Simulation summary

With r2SCAN+rVV10, we obtain for Ba2GaZrTe5 [Cmc21] a d ln M/d ln V of 1.05 and a bulk modulus of 33.1 GPa.
With r2SCAN+rVV10, we obtain for monoclinic Tl3BrF2 [P21/m] an energy separation between the two highest valence bands of 0.00 eV.
With hybrid DFT (HSE06), we obtain for In4Se3 [Pnnm] a computed band-gap energy of 0.6 eV. Measurements on it find a band gap of 0.65 eV.
Calculations on Co4PtGa5 [P4/mmm] with DFT (r2SCAN) yield a shear elastic modulus of 68.1 GPa, a Young's modulus of 182 GPa, a Poisson's ratio of 0.34, a crystal density of 10.5 g/cm^3, a bulk modulus of 186 GPa and a Ranganathan–Ostoja-Starzewski anisotropy index of 1.1.
With r2SCAN+rVV10, we obtain for trigonal sodium thallium zirconium bromide (NaTlZrBr6) [P-31c] an EFG tensor eigenvalue V_zz for Zr of -0.57 ×10²¹ V/m², a zirconium electric field gradient (EFG) asymmetry parameter of 0.00, a Zr quadrupolar coupling magnitude of 2.43 MHz, a highest Zr NQR frequency of 0.729 MHz, an EFG tensor eigenvalue V_zz for Br of 14.5 ×10²¹ V/m² and a bromine electric field gradient (EFG) asymmetry parameter of 0.31.
With r2SCAN+U, we obtain for trigonal rubidium manganese plutonium chloride (RbMnPuCl6) [P-31c] an energy above the convex hull of 22 meV per atom and a crystal density of 3.35 g/cm^3.
With DFT (r2SCAN), we obtain for tetragonal Zr-Nb-Ga compound ZrNbGa6 [P4/mmm] a plasma frequency of 3.39 eV, an rms band velocity at the Fermi level of 6.55 ×10⁵ m/s, a ρ_0 × λ of 28.9 ×10⁻¹⁶ Ω m², a lowest Drude plasma frequency of 3.08 eV, a max. plasma freq. of 3.54 eV and a ρλ product along the best axis of 26.5 ×10⁻¹⁶ Ω m².
With DFT (r2SCAN), we obtain for monoclinic Pd-Cu-Ga compound PdCuGa [C2/m] a Cu quadrupolar coupling magnitude of 9.21 MHz, a highest Cu NQR frequency of 4.61 MHz, an EFG tensor eigenvalue V_zz for Ga of 5.78 ×10²¹ V/m², a gallium electric field gradient (EFG) asymmetry parameter of 0.49, a Ga quadrupolar coupling magnitude of 23.9 MHz and a highest Ga NQR frequency of 12.4 MHz.
Calculations on Li2CaAu2As2 [R-3m] with DFT (r2SCAN) yield an average volume per atom of 19 Å^3/atom.
Calculations on monoclinic Zr-Pd-Al compound Zr2Pd2Al [C2/c] with DFT (r2SCAN) yield a volume-specific absorption cross-section σ_abs/V of a small sphere in H₂O (400–700 nm) of 18 μm²/μm³ and a volume-specific absorption cross-section σ_abs/V of a small sphere in H₂O (700–1350 nm) of 4.7 μm²/μm³.
With DFT (r2SCAN), we obtain for Sc2Zr3Ni4 [P21/c] a plasma frequency of 1.91 eV, an rms band velocity at the Fermi level of 1.78 ×10⁵ m/s, a ρ_0 × λ of 25.7 ×10⁻¹⁶ Ω m², a lowest Drude plasma frequency of 1.59 eV, a max. plasma freq. of 2.09 eV and a ρλ product along the best axis of 21.3 ×10⁻¹⁶ Ω m².
Calculations on Hf2Nb2Rh [I4/mmm] with DFT (r2SCAN) yield a reflectivity for light of wavelength 450 nm of 57 %, a reflectivity for light of wavelength 550 nm of 56 %, a reflectivity for light of wavelength 633 nm of 56 % and a reflectivity for light of wavelength 650 nm of 57 %.
With r2SCAN+rVV10, we obtain for monoclinic barium bismuth oxide (Ba4Bi2O) [P21/m] an energy above the convex hull of 51 meV per atom, a cohesion energy of 4.08 eV atom⁻¹, a crystal density of 5.99 g/cm^3 and a heat of formation with spin-orbit effects included of -1.667 eV atom⁻¹.
Calculations on TaPd12Al3 [P4/mmm] with DFT (r2SCAN) (remark: metallic, and in good metals electrons carry most of the heat) yield a K/G of 2.70, a longitudinal sound velocity of 5.09 km s⁻¹, a transverse speed of sound of 2.53 km s⁻¹, a mean sound speed of 2.84 km s⁻¹, a Debye temperature θ_D of 346 K and a κ_L,min of 0.94 W/(m K).
With hybrid DFT (HSE06), we obtain for trigonal AgTaTeO6 [P-31c] a computed min. direct gap of 2.44 eV, a computed SOC-corrected band gap of 2.26 eV and a computed minimum vertical band gap in the presence of SOC of 2.40 eV.
Calculations on monoclinic lithium tantalum selenide (LiTaSe3) [C2] with hybrid DFT (HSE06) yield a computed min. direct gap of 1.16 eV, a computed SOC-corrected band gap of 1.00 eV and a computed minimum vertical band gap in the presence of SOC of 1.03 eV.